Computed values

When GaAlAs2 [P3m1] ((0001) biaxial strain, ε = -2.4%) is calculated with PBE+D3(BJ), the calculated lowest direct band-gap energy E_dir is 0.961 eV.
When anti-NiAs-type NbN is calculated with GGA-PBEsol, the density of states within about 0.2 eV of the Fermi energy is 0.292 states/eV per atom and the average vF is 4.569 10⁵ m/s.
When CuBiOTe [P4/nmm] ((001) biaxial strain, ε = -1%) is calculated with MS2 (remark: doubtful), the density of states within about 0.2 eV of the Fermi energy is 0.081 states/eV per atom.
When SrTiO3 [P6_3/mmc] ((0001) biaxial strain, ε = +2.4%) is calculated with GGA-PBE, the a is 5.761 Å, the unit-cell parameter c is 13.68 Å, the crystal density is 4.649 g cm⁻³, the average nearest-neighbour interatomic distance is 2.116 Å, the smallest first-neighbour distance of strontium is 2.666 Å and the maximum first-shell bond length around strontium is 2.900 Å. Experiment gives unstrained SrTiO3 (Pm-3m) a density of 5.11 g/cm³ (theoretical full density).
We ran GGA-PBE on a sheet of Ge2MoCrTe6 (in-plane uniaxial ε = +0.5%, ⊥ shortest lattice translation) and found that its average nearest-neighbour interatomic distance is 2.623 Å, its out-of-plane distance between the outermost atoms is 3.474 Å, its smallest first-neighbour distance of chromium is 2.783 Å, its maximum first-shell bond length around chromium is 2.787 Å and its transverse in-plane strain ε_trans is -0.118 %.
When a sheet of MgI2 is calculated with GGA-PBEsol (remark: without LO-TO splitting), the top zone-centre optical mode is 291 cm⁻¹.
When HfNi12Ga3 [P4/mmm] ((001) biaxial strain, ε = +1%) is calculated with GGA-PBE, the maximum local spin moment is 0.009 μB.
We ran GGA-PBEsol on YHg [Pm-3m] ((001) biaxial strain, ε = -2%) and found that its atomic volume is 24.3 Å3/atom. As measured, unstrained YHg (Pm-3m) has a volume of 24.96 Å³/atom (diffraction).
We ran r2SCAN+D3(BJ) on 3R-MoSSe and found that its formation energy from the elements is -0.90 eV atom⁻¹.
We ran vdW-DF-C09 on CdSnSb2 [P3m1] (+3% uniaxial strain along [0001]) and found that its atomic volume is 35.5 Å3/atom.
We ran PET-OMAD-S (machine-learned potential) on FeB-type ZrSi and found that its atomic volume is 17.3 Å3/atom. As measured, it has a volume of 17.41 Å³/atom (diffraction).
We ran r²SCAN on K3NaCrCl6 [R-3m] (under 2 GPa pressure) and found that its net magnetization is 0.36 μB per atom.
When MoPtNiAl3 [Amm2] (uniaxial strain ε = +2.4% along [100]) is calculated with LDA, the calculated band gap Eg is 0.00 eV.
We ran rev-vdW-DF2 on AlB2N3 [C2/m] (under 1 GPa pressure) and found that its calculated lowest direct band-gap energy E_dir is 2.976 eV.
We ran PBE+D3(BJ) on MoSeTe [P-6m2] (remark: doubtful) and found that its low-frequency dielectric constant is 18.1.
We ran LDA on Sn6SSe3Te2 [C2/m] ((001) biaxial strain, ε = -1.2%) and found that its calculated band gap Eg is 0.00 eV.